Computed values

[HSE06] rhombohedral La4In3 (space group R-3, #148): calculated bandgap = 0.00 eV
[WC] cubic LaCoZn3 (space group Pm-3m, #221), under an applied pressure of 10 GPa: calculated bandgap = 0.00 eV
[PBEsol+DMFT] trigonal BaMnOsO6 (space group P312, #149): calculated bandgap = 0.00 eV
[B3PW91] triclinic C18H18Cl2N2O2 (space group P-1, #2), ε_biax = -2% in the (010) plane: calculated bandgap = 4.26 eV
[HISS] CaFeIrGe2 (space group I-4m2), +1.5% biaxial strain in the (100) plane, other dimensions held: calculated bandgap = 0.00 eV
[HSE06] cubic PuSi3 (space group Pm-3m, #221) (remark: not the ground state): calculated bandgap = 0.00 eV
[HSE06] AgZn5 (space group F-43m): calculated bandgap = 0.00 eV
[optPBE-vdW] YBiO2Te (space group P21/m): calculated bandgap = 1.31 eV
[LDA] orthorhombic CSe (space group Pnma, #62): calculated bandgap = 2.68 eV
[HSEsol] tetragonal Co6SnTeSe (space group I4mm, #107), ferromagnetic order: calculated bandgap = 0.00 eV
[WC] In2Ga2S5Se (space group C2): calculated bandgap = 0.00 eV
[r2SCAN] orthorhombic SrCuO2, under uniaxial strain of +2% in the [010] direction, other dimensions fixed: calculated bandgap = 0.00 eV; vs experimental value: SrCuO2 (Cmcm): optical gap = 1.42 eV (roughly, for light polarised along the Cu–O chains, at 300 K, by optical absorption and photoreflectance, on a single crystal)
[r2SCANh] Ga2Se2Te (space group I41md), -0.75% biaxial strain in the (001) plane: calculated bandgap = 2.65 eV
[evGW0@r2SCAN] trigonal La2GeBr2 (space group P-3m1, #164): calculated bandgap = 0.69 eV
[HSE06] orthorhombic KNbO3 (space group Amm2, #38), under an applied pressure of 5 GPa: calculated bandgap = 3.36 eV
[HSE12] orthorhombic WAs (space group Pnma, #62): calculated bandgap = 0.00 eV